LAK run on anti-CdI2-type Ti₂O, at 2 GPa finished: volume per atom = 12.4 Å³ per atom
PET-OMat-S (machine-learned potential) run on ScGaAl₂N₄ (space group P4̄2m) finished: volume per atom = 11.9 Å³ per atom
PBEsol run on monoclinic WP₂ finished: volume per atom = 14.4 Å³ per atom [experiment: volume = 14.60 Å³/atom (diffraction)]
PBE run on CoCu (space group Pm-3m) finished: volume per atom = 11.5 Å³ per atom
PBE run on cubic BaZrO3 (space group Pm-3m), started as R3m finished: volume per atom = 15.3 Å³ per atom [experiment: volume = 14.73 Å³/atom (diffraction)]
EAM (force field) run on L12 Au₃Cu, +2% uniaxial strain along [001] finished: volume per atom = 15.8 Å³ per atom [experiment: unstrained Au3Cu (Pm-3m): volume = 15.58 Å³/atom (diffraction)]
MACE-MPA-0 (machine-learned potential) run on TiZr₂NbSi₈ (space group Pmm2) finished: volume per atom = 15.7 Å³ per atom
PBE run on PdPtGeSi (space group Pm), at 5 GPa finished: volume per atom = 15.5 Å³ per atom